| compound | symmetry | system | method | remark | result | observed |
|---|---|---|---|---|---|---|
| ordered In0.25Al0.75N (10-1) | Cm, #8 | - | DFT-r2SCAN | - | E_surf 1.94 J/m2 | - |
| CrLaPO6 | Cc, #9 | - | r2SCAN+U | - | shear modulus G 64 GPa; Young modulus 172 GPa | - |
| Bi2RuHf6 | P-62m, #189 | - | DFT-r2SCAN | - | magnetic moment 0.00 Bohr magnetons per atom | - |
| Ga3AlP4 | I-42m | (001) surface | DFT-r2SCAN | - | E_surf 1.24 J/m2 | - |
| Er3Fe5O12 | Ia-3d | - | DFT-HSE06 | 4f levels left out | computed VBM–CBM gap 3.19 eV | - |
| Bi4Ba8OF2 | I4/mmm, #139 | - | r2SCAN+rVV10 | - | formation energy per atom -2.05 eV per atom | - |
| MgAlH5 | C2221 | - | r2SCAN+rVV10 | - | bulk modulus 52 GPa | - |
| Zn3Y2 | Immm, #71 | - | DFT-r2SCAN | - | formation energy per atom -0.35 eV per atom | - |
| Zr5Si2Bi | I4/mcm, #140 | - | DFT-r2SCAN | - | density ρ 7.24 g/cm^3; energy relative to the most stable decomposition products -12 meV atom⁻¹; cohesive energy per atom 5.78 eV per atom; total DOS at the Fermi energy 0.76 per eV per atom | - |
| lanthanum stannate | P-1, #2 | start: r²SCAN | G0W0 from r2SCAN | - | minimum direct G0W0 band gap (r2SCAN starting point) 4.35 eV; smallest vertical gap minus band gap by single-shot GW on r2SCAN orbitals 0.13 eV | La2Sn2O7 (pyrochlore, Fd-3m): band gap = 4.3 eV |
| KCuTe2 | P21/c | - | DFT-r2SCAN | - | density ρ 4.48 g/cm^3; energy relative to the most stable decomposition products 60 meV atom⁻¹; cohesive energy per atom 2.85 eV per atom | - |
| zinc aluminate spinel | Fd-3m, #227 | - | DFT-r2SCAN | without LO-TO splitting | highest Γ-point phonon frequency 781 cm^-1 | highest zone-centre phonon = 758 cm⁻¹ (single crystal, Raman) |
| InZr3N | Cmcm, #63 | - | DFT-r2SCAN | - | vF (rms) 4.34 10⁵ m/s; plasma frequency along the a axis 5.02 eV; ωp (E ∥ b) 1.93 eV; plasma frequency along the c axis 2.96 eV | - |
| L12 PdCu3 | Pm-3m | - | r2SCAN, from the Fermi surface | - | ⟨ωp⟩ 7.23 eV | - |
| Ru3Sr2O10 | C2, #5 | - | Boltzmann equation in the hybrid HSE06 | - | fractional contribution of the wave-like channel to κph at T = 300 K (BTE, HSE06 force constants) 17.52 %; HSE06 average phonon linewidth-to-frequency ratio at 300 K 3.5 % | - |
| InHfAg2 | Fm-3m, #225 | - | DFT-r2SCAN | - | volume 19.0 Å³ per atom | - |
| zinc selenide (10-12) | P6_222, #180 | - | r2SCAN+rVV10 | - | ionization potential (IP) 5.99 eV | ZnSe (F-43m): ionisation energy = 6.82 eV (vacuum-cleaved surface) |
| Sn2Ir2Mg | P-3m1, #164 | - | DFT-r2SCAN | - | middle principal plasma frequency normalised by the highest 1; solar absorption efficiency of a flat surface 46 %; visible light transmittance of a film 10 nm thick 27 %; plasmonic figure of merit −ε′/ε″ at 633 nm 0.00; reflectance at 633 nm 40 %; polarization-dependent reflectance difference (633 nm) 9 points | - |
| Mg4VO5 | C2/m | temperature: 300 | Boltzmann equation in r2SCAN+U | - | mean fractional phonon linewidth ⟨Γ/ω⟩ at T = 300 K from r²SCAN+U 0.7 %; r2SCAN+U coherence fraction κC/(κP + κC) at 300 K 1.82 % | - |
| LiNiMnO4 | Imma | temperature: 300 | DFT-HSE06 | - | four-phonon scattering fraction for heat-carrying phonons at 300 K (BTE, HSE06) 2.3 %; phonon mean free path at which the normalized cumulative κL reaches 0.5 (BTE with HSE06, T = 300 K) 71.4 nm | - |
| silver aluminum telluride | I-42d, #122 | temperature: 300 | Boltzmann equation in PET-MAD, on a structure that the potential relaxed and DFT didn't | - | coherence (tunnelling) conductivity normalised to total κL at 300 K (BTE, MLIP force constants) 3.26 %; four-phonon scattering rate normalized to the total rate for heat-carrying phonons at 300 K (BTE with MLP force constants) 21.3 %; MLIP-BTE mean free path Λ50 at 50% thermal conductivity accumulation at 300 K 89.5 nm; 300 K lattice thermal conductivity (LTC) along a from the Peierls–Boltzmann equation using a machine-learned potential 2.47 W/(m K); MLIP-BTE κl ∥ b at 300 K 2.47 W/(m K); κph ∥ c (300 K, BTE, ML potential) 2.26 W/(m K) | - |
| HgBeSi2Sb4 | I-4, #82 | - | DFT-r2SCAN | - | shear modulus G 34 GPa; Young modulus 86 GPa | - |
| GaFe3Si2 (10-10) | P6/mmm, #191 | - | DFT-r2SCAN | - | E_surf 1.83 J/m2 | - |
| BiCa4I5 | C2/m, #12 | - | DFT-HSE06 | - | magnetic moment 0.00 Bohr magnetons per atom | - |